We ran r²SCAN on Ba2 Hf1 Se4 (I4/mmm) and found that its density is 5.858 g/cm³, its mean distance to the nearest neighbour is 2.785 Å, its lattice constant a is 5.153 Å, its lattice constant c is 16.42 Å and its mean distance from the Hf site to its 6 nearest neighbours is 2.613 Å. When C2 Co1 La1 (P4_1) is calculated with r²SCAN, the density is 6.827 g/cm³, the mean distance to the nearest neighbour is 1.856 Å, the lattice constant a is 3.861 Å, the lattice constant c is 14.48 Å and the mean distance from the Co site to its 4 nearest neighbours is 1.997 Å. When Cd2 S4 Se3 Zn5 (R3m) is calculated with HSE06, the density is 4.765 g/cm³, the mean distance to the nearest neighbour is 2.402 Å, the lattice constant a is 3.998 Å, the lattice constant c is 69.26 Å and the mean distance from the Cd site to its 4 nearest neighbours is 2.570 Å. We ran r²SCAN on ordered Al0.625Ga0.375N (C222) and found that its density is 5.452 g/cm³, its mean distance to the nearest neighbour is 2.027 Å, its lattice constant a is 5.810 Å, its lattice constant b is 8.229 Å, its lattice constant c is 5.811 Å and its mean distance from the Al site to its 6 nearest neighbours is 2.042 Å. When TiPt3 (Pmmn) is calculated with r²SCAN, the density is 17.35 g/cm³, the mean distance to the nearest neighbour is 2.739 Å, the lattice constant a is 4.449 Å, the lattice constant b is 5.574 Å, the lattice constant c is 4.889 Å and the mean distance from the Pt site to its 12 nearest neighbours is 2.778 Å. We ran HSE06 on I5 K1 Zn2 (C2) and found that its density is 3.826 g/cm³, its mean distance to the nearest neighbour is 2.730 Å, its lattice constant a is 13.45 Å, its lattice constant b is 6.032 Å, its lattice constant c is 8.620 Å and its β of the conventional cell is 93.45 °. When Nb1 S12 Y6 (R-3) is calculated with r²SCAN, the density is 3.768 g/cm³, the mean distance to the nearest neighbour is 2.590 Å, the lattice constant a is 11.73 Å, the lattice constant c is 11.21 Å and the mean distance from the S site to its first shell of neighbours is 2.693 Å. When Au5 Rh3 (I-4m2) is calculated with PBEsol, the density is 17.16 g/cm³, the mean distance to the nearest neighbour is 2.771 Å, the lattice constant a is 3.934 Å, the lattice constant c is 16.18 Å and the mean distance from the Au site to its 12 nearest neighbours is 2.814 Å. We ran r²SCAN on Cd3 Pb1 S3 Se1 (P4/mmm) and found that its density is 6.593 g/cm³, its mean distance to the nearest neighbour is 2.817 Å, its lattice constant a is 5.633 Å, its lattice constant c is 5.712 Å and its mean distance from the Pb site to its 6 nearest neighbours is 2.830 Å. When Mg1 Pb1 Zn1 (P6_3/mmc) is calculated with r²SCAN, the density is 7.441 g/cm³, the mean distance to the nearest neighbour is 2.946 Å, the lattice constant a is 4.957 Å, the lattice constant c is 6.226 Å and the mean distance from the Pb site to its 3 nearest neighbours is 2.862 Å. When Te2 Zr1 (R-3m) is calculated with r2SCAN+D3(BJ), the density is 6.003 g/cm³, the mean distance to the nearest neighbour is 2.904 Å, the lattice constant a is 3.984 Å, the lattice constant c is 20.91 Å and the mean distance from the Te site to its 3 nearest neighbours is 2.904 Å. In experiments on Te2 Zr1 (P-3m1), the density is 6.38 g/cm³. When rhombohedral Lu6MoO12 is calculated with HSE06, the density is 9.116 g/cm³, the mean distance to the nearest neighbour is 2.061 Å, the lattice constant a is 9.606 Å, the lattice constant c is 9.148 Å and the mean distance from the Lu site to its 6 nearest neighbours is 2.246 Å. As measured, it has a = 9.594, c = 9.127 Å (powder X-ray diffraction). When ZrMoSn2S8 (C2/m) is calculated with r²SCAN, the density is 4.051 g/cm³, the mean distance to the nearest neighbour is 2.490 Å, the lattice constant a is 12.62 Å, the lattice constant b is 7.413 Å, the lattice constant c is 7.130 Å and the β of the conventional cell is 123.1 °. We ran r2SCAN+rVV10 on Al3 As1 S2 Se1 (Cm) and found that its density is 3.424 g/cm³, its mean distance to the nearest neighbour is 2.309 Å, its lattice constant a is 6.398 Å, its lattice constant b is 10.37 Å, its lattice constant c is 5.362 Å and its β of the conventional cell is 125.4 °. When ordered CdSn0.5Ge0.5P1.5As0.5 (Pm) is calculated with r²SCAN, the density is 4.847 g/cm³, the mean distance to the nearest neighbour is 2.442 Å, the lattice constant a is 7.128 Å, the lattice constant b is 8.306 Å, the lattice constant c is 7.143 Å and the β of the conventional cell is 108.9 °. When Ga2 Hg3 O6 (R-3c) is calculated with HSE06, the density is 6.592 g/cm³, the mean distance to the nearest neighbour is 1.836 Å, the lattice constant a is 9.844 Å, the lattice constant c is 15.08 Å and the mean distance from the Hg site to its 10 nearest neighbours is 3.040 Å.